Computed values

* O5 Ta1 V1 (space group Pnma, no. 62): DFT (r2SCAN) phonon frequency ω of the mode with the highest Raman intensity 781 1/cm, percentage of the total Raman spectral area in the strongest line 16, scattering efficiency of the most intense Raman band 430 ×10⁻⁹ per cm per sr, differential Raman cross section per unit volume summed over all lines 2600 ×10⁻⁹ per cm per sr, orientationally averaged clamped-ion permittivity 4.38
* O4 S1 Te1 (space group Cc, no. 9): DFT (r2SCAN) phonon frequency ω of the mode with the highest Raman intensity 78 1/cm, percentage of the total Raman spectral area in the strongest line 22, scattering efficiency of the most intense Raman band 590 ×10⁻⁹ per cm per sr, differential Raman cross section per unit volume summed over all lines 2700 ×10⁻⁹ per cm per sr, orientationally averaged clamped-ion permittivity 3.96
* Be1 Se2 Zn1 (space group Pmn2₁, no. 31): DFT (r2SCAN) phonon frequency ω of the mode with the highest Raman intensity 174 1/cm, percentage of the total Raman spectral area in the strongest line 42, scattering efficiency of the most intense Raman band 220 ×10⁻⁹ per cm per sr, differential Raman cross section per unit volume summed over all lines 520 ×10⁻⁹ per cm per sr, orientationally averaged clamped-ion permittivity 5.99
* gamma-InSe (space group R3m, no. 160): r²SCAN+rVV10 and r²SCAN phonon frequency ω of the mode with the highest Raman intensity 114 1/cm, percentage of the total Raman spectral area in the strongest line 90, scattering efficiency of the most intense Raman band 11000 ×10⁻⁹ per cm per sr, differential Raman cross section per unit volume summed over all lines 12000 ×10⁻⁹ per cm per sr, orientationally averaged clamped-ion permittivity 7.23; vs measured: electronic permittivity = 7 (layered, along c, reflectivity)